| crystal | space group | experimental value | functional | energy of formation [eV per atom] |
|---|---|---|---|---|
| LaSn3 | Cmcm, no. 63 | LaSn3 (Pm-3m): formation enthalpy = -243 kJ/mol (give or take 0.021, by direct calorimetry) | DFT (LDA) | -0.57 |
| Li2Te | Pnma | Li2Te (Fm-3m): formation enthalpy = -85 kcal/mol (298 K) | DFT-HSE06 | -1.13 |
| SrFe2O4 | Pnma, no. 62 | - | DFT-r2SCAN | -2.06 |
| TmHO | R-3m, no. 166 | - | DFT-r2SCAN | -2.55 |
| CsTiBO4 | P6_3mc, no. 186 | - | DFT-r2SCAN | -2.80 |
| Y4NbN5 | C2/m, no. 12 | - | DFT-r2SCAN | -1.78 |
| Na2VMoO6 | P1, no. 1 | - | r²SCAN+U | -2.20 |
| ordered Ga0.25Al0.75Se | P3m1, no. 156 | - | HSEsol | -0.80 |